Calculated properties

[DFT-HSE06] PtSb2 (Fm-3m): volume = 24 Å³/atom; vs experiment: PtSb2 (Pa-3): volume 22.28 Å³/atom (diffraction)
[r2SCAN+rVV10] NbHf2TiC2 (Pm): volume = 15 Å³/atom
[GFN1-xTB (tight binding)] SbGeSi6 (R3): volume = 21 Å³/atom
[LAK] antiperovskite Mg3NSb, -0.8% biaxial strain in the (001) plane: volume = 16 Å³/atom